Simulation summary

Au substituting for Cu in Cu (Fm-3m) (1 in 27) was studied in PBE, where its substitution energy E_sub equals -0.05 eV.
Within PET-MAD-S 1.6 (machine-learned potential), WTa₂N₃ (P6̄2m, no. 189) is found to have a polycrystalline shear modulus in the Voigt-Reuss-Hill approximation of 172.1 GPa, an isotropic Young's modulus in the Voigt–Reuss–Hill (VRH) scheme of 439.6 GPa, a stiffness matrix element C11 of 545.9 GPa, a stiffness matrix element C12 of 282.4 GPa, a stiffness matrix element C13 of 145.2 GPa and a stiffness matrix element C33 of 720.6 GPa.
The (001) surface plane of face-centered tetragonal indium metal (10.8 Å film) was studied in PBEsol, where its calculated Eg equals 0.00 eV. In experiments on bulk In (I4/mmm), the band gap is 0 eV (a metal, no gap).
A B_Ga⁰ center in GaBNSb (R3m, no. 160) (28-atom cell, from the pure elements) was studied in rev-vdW-DF2, where its E_form equals 2.08 eV.
Within PET-OMat-S (machine-learned potential), K4BrCl3 (Im-3m) is found to have a transverse acoustic velocity vT in polycrystalline form of 1.828 km s⁻¹ and an elastic-constant Debye temperature TD of 196.8 K.
Within r²SCAN, Si₆Ge₅C (Cm, no. 8) is found to have a lattice constant a of 6.526 Å, a b lattice parameter of 11.34 Å and a c of 6.523 Å.
Within HSE06@PBE, a slab model of the (100) surface of AlGaO₃ (about 12 Å thick (on the ordered crystal's own axes), with In for the outermost Al) is found to have a conduction band minimum below the vacuum level of 3.99 eV.
Within rVV10, a S_Nb⁰ center in MoNbS₄ (P6̄m2, no. 187) (under +3% of biaxial strain in the (0001) plane, 24-atom cell, from the pure elements) is found to have an E_form of 4.50 eV.
Within HSE06, the (110) surface plane of NbP (niobium monophosphide) (I4₁md, no. 109) (4.7 Å film) is found to have a calculated Eg of 0.00 eV. Measurements on bulk NbP (I41md) find a band gap of 0 eV (a metal, no gap).
The (111) surface plane of Ag (metallic silver) (11.7 Å film) was studied in PBE+D3(BJ), where its E_surf equals 1.31 J m⁻². As measured, Ag (Fm-3m) has a mean surface energy of 1.14 J/m² (crystal-vapour).
Within SevenNet-0+D3(BJ) (machine-learned potential), Li₃PS₄ (lithium tetrathiophosphate) (I4̄2m, no. 121) is found to have an enthalpy of formation of -1.03 eV per atom.
Within PBE, the (100) surface plane of Cr₃NbC₄ (C2/m, no. 12) (4.8 Å film) is found to have an E_surf of 2.41 J m⁻².